DFT results

CaTlO6I [P312] | r²SCAN (remark: without LO-TO splitting) | top optical phonon 692 cm-1
MnSr2SO6 [Fm-3m] | r2SCAN+rVV10 (remark: not the ground state) | net moment 0.50 μB/atom
ordered Si0.5Ge0.25Sn0.25 [P3m1], (10-10)-plane biaxial strain: -3% | MGGAC | density of states within about 0.2 eV of the Fermi level 0.076 states/eV per atom
CuAuBi3 [P21/m] | r²SCAN | mean distance from the Cu site to its 9 nearest neighbours 2.830 Å
Mo2NbC2 [R-3m] | PBEsol (remark: without LO-TO splitting) | top optical phonon 660 cm-1
wurtzite zinc telluride [P63mc], (10-10)-plane biaxial strain: +1.5% | PBEsol | calculated smallest direct gap 1.075 eV; vs measured: ZnTe (P63mc): band gap = 2.3 eV (nanostructure, micro-photoluminescence of single nanowires at room temperature)
Sn2CdMgO6 [Pm] | HSE06 | volume 14.1 Å³/atom
PbSn2Si [P3m1], with the lattice vectors of Sn2GeSi | r2SCAN+SOC | density of states within about 0.2 eV of the Fermi level 0.156 states/eV per atom
V5Co [P2/m] | r2SCAN+rVV10 | volume 12.5 Å³/atom
AlGaS2Se [Cm], (100)-plane biaxial strain: +1% | LDA | energy relative to the unstrained cell 1.314 meV/atom | mean in-plane stress, positive in tension 0.956 GPa
Hf2Mg2SrO7 [I4/mmm] | PBEsol | mean electron mass 0.51 m_e
AlGa5InSb7 [R3m] | PBEsol | energy of formation -0.10 eV/atom
AuRb2Cs3Sb2 [R-3m] | HSE06 | calculated smallest direct gap 1.883 eV
SbGaSe2Te [Cm] | r2SCAN+D3(BJ) | energy of formation -0.31 eV/atom
Ga2In2Se3S [Pm] | r2SCAN+SOC | energy of formation -0.56 eV/atom
CdIn2SiN4 [I-42m], at 5 GPa | r²SCAN | volume 13.2 Å³/atom